With SevenNet-l3i5 (machine-learned potential), we obtain for HgBaS₂ (R-3m) a C44 of 1.71 GPa. Calculations on ordered Sc₀.₈In₀.₂N (R-3m) with SevenNet-l3i5+D3(BJ) (machine-learned potential) yield a C44 of 111.3 GPa, a ν_H of 0.246, a v_L (polycrystal) of 8.288 km s⁻¹, a speed of sound (shear waves, polycrystal) of 4.812 km s⁻¹ and a Debye temperature derived from elastic moduli of 704.1 K. Experiment gives TaC (Fm-3m) a C44 of 190 GPa (B1, single crystal, neutron data), a Poisson's ratio of 0.24 (298 K) and a Debye temperature of 616 K (NaCl type, calorimetric). With DFT-PBEsol, we obtain for B1 TaC a C44 of 181.9 GPa, a ν_H of 0.229, a v_L (polycrystal) of 6.679 km s⁻¹, a speed of sound (shear waves, polycrystal) of 3.960 km s⁻¹ and a Debye temperature derived from elastic moduli of 587.6 K. Calculations on YSe (Fm-3m) (on the lattice of YS) with DFT-PBEsol yield a C44 of 14.12 GPa and a ν_H of 0.349. With DFT-r2SCAN, we obtain for B2 AgLu a C44 of 41.89 GPa, a ν_H of 0.323, a v_L (polycrystal) of 3.456 km s⁻¹, a speed of sound (shear waves, polycrystal) of 1.767 km s⁻¹ and a Debye temperature derived from elastic moduli of 210.4 K. Calculations on NbRuSr₂O₆ (P4/mmm) with MACE-MPA-0 (machine-learned potential) yield a C44 of 55.56 GPa. With PET-MAD-S 1.6 (machine-learned potential), we obtain for ordered In₀.₁₂₅Al₀.₈₇₅P (R3m) a C44 of 39.02 GPa. Calculations on Pb2AlTaO6 (Fm-3m) with r²SCAN+rVV10 yield a C44 of 120.5 GPa, a ν_H of 0.275, a v_L (polycrystal) of 5.805 km s⁻¹, a speed of sound (shear waves, polycrystal) of 3.233 km s⁻¹ and a Debye temperature derived from elastic moduli of 468.6 K. With PET-MAD-S 1.6 (machine-learned potential), we obtain for ordered LiCa₂Hg₀.₅Cd₀.₅ (R-3m) a C44 of 15.05 GPa. With PET-OMat-S (machine-learned potential), we obtain for Sn₄ZnPdY₂ (P4/mmm) a C44 of 28.68 GPa. Calculations on Sr₃PCl₃ (Pm-3m) with DFT-PBEsol yield a C44 of 16.15 GPa, a ν_H of 0.239, a v_L (polycrystal) of 4.678 km s⁻¹, a speed of sound (shear waves, polycrystal) of 2.739 km s⁻¹ and a Debye temperature derived from elastic moduli of 290.3 K. Calculations on Ga₆SbAs₅ (P3m1) with MACE-MPA-0+D3(BJ) (machine-learned potential) yield a C44 of 27.17 GPa, a ν_H of 0.301, a Vickers hardness H_V from an empirical formula of 4.853 GPa, a v_L (polycrystal) of 4.608 km s⁻¹, a speed of sound (shear waves, polycrystal) of 2.460 km s⁻¹ and a Debye temperature derived from elastic moduli of 284.3 K. Calculations on hexagonal diamond (C) with PET-MAD-S 1.6 (machine-learned potential) yield a C44 of 438.5 GPa. Experimentally, Cu (Fm-3m) has a C44 of 75.6 GPa (cubic, single crystal). Calculations on Cu with DFT-PBEsol yield a C44 of 91.33 GPa. With PET-OMat-S (machine-learned potential), we obtain for Zn₂AuV (P4/mmm) a C44 of 55.22 GPa, a ν_H of 0.355, a v_L (polycrystal) of 4.135 km s⁻¹, a speed of sound (shear waves, polycrystal) of 1.961 km s⁻¹ and a Debye temperature derived from elastic moduli of 265.7 K. Calculations on Ni₃Pt₄Mn (P4mm) with PET-OMat-S (machine-learned potential) yield a C44 of 95.67 GPa, a ν_H of 0.312, a v_L (polycrystal) of 4.245 km s⁻¹, a speed of sound (shear waves, polycrystal) of 2.218 km s⁻¹ and a Debye temperature derived from elastic moduli of 309.0 K. With DFT (LDA), we obtain for ZrGeTe (P4/nmm) a C44 of 81.36 GPa. With PET-OMat-S (machine-learned potential), we obtain for B₃BiAsSb (P3m1) a C44 of 68.18 GPa, a ν_H of 0.194, a v_L (polycrystal) of 5.376 km s⁻¹, a speed of sound (shear waves, polycrystal) of 3.312 km s⁻¹ and a Debye temperature derived from elastic moduli of 416.7 K. Calculations on FeAl2 (I4/mmm) (on the lattice of RuAl2) with PET-OMat-S (machine-learned potential) yield a C44 of 112.9 GPa, a ν_H of 0.193, a v_L (polycrystal) of 6.256 km s⁻¹, a speed of sound (shear waves, polycrystal) of 3.861 km s⁻¹ and a Debye temperature derived from elastic moduli of 526.0 K. Calculations on ordered W₀.₅Mo₀.₅N (P3m1) with PET-OMAD-S (machine-learned potential) yield a C44 of 213.3 GPa, a ν_H of 0.276, a v_L (polycrystal) of 6.880 km s⁻¹, a speed of sound (shear waves, polycrystal) of 3.827 km s⁻¹ and a Debye temperature derived from elastic moduli of 590.4 K. Experiment gives unstrained TiN (B1, Fm-3m) a Debye temperature of 636 K (calorimetric, computed per mole of metal atoms, not per mole of all atoms, low-temperature specific heat). Experiment gives unstrained TiN (Fm-3m) a Poisson's ratio of 0.25, a longitudinal speed of sound of 9.4 km/s (Brillouin scattering) and a transverse speed of sound of 5.72 km/s (Brillouin scattering). Experiment gives unstrained TiN (cubic, Fm-3m) a C44 of 163 GPa. Calculations on TiN (on the lattice of HfN) with DFT-PBE yield a C44 of 134.4 GPa, a ν_H of 0.158, a v_L (polycrystal) of 7.476 km s⁻¹, a speed of sound (shear waves, polycrystal) of 4.764 km s⁻¹ and a Debye temperature derived from elastic moduli of 690.4 K. In experiments on Au (Fm-3m), the C44 is 42 GPa (cubic, single crystal, 296.5 K), the Poisson's ratio is 0.42 (fcc), the longitudinal speed of sound is 3.24 km/s (approximate), the transverse speed of sound is 1.2 km/s (polycrystal, 295 K) and the Debye temperature is 162 K (0 K, from elastic constants). With RPBE, we obtain for Au a C44 of 49.95 GPa, a ν_H of 0.407, a v_L (polycrystal) of 3.271 km s⁻¹, a speed of sound (shear waves, polycrystal) of 1.296 km s⁻¹ and a Debye temperature derived from elastic moduli of 165.9 K. With GFN1-xTB (tight binding), we obtain for InGaP2 (P3m1) a C44 of 26.36 GPa. With GFN1-xTB (tight binding), we obtain for ordered Ga₃.₅Al₀.₅NAs₃ (R3) a C44 of 35.68 GPa, a ν_H of 0.275, a v_L (polycrystal) of 4.435 km s⁻¹, a speed of sound (shear waves, polycrystal) of 2.472 km s⁻¹ and a Debye temperature derived from elastic moduli of 308.0 K.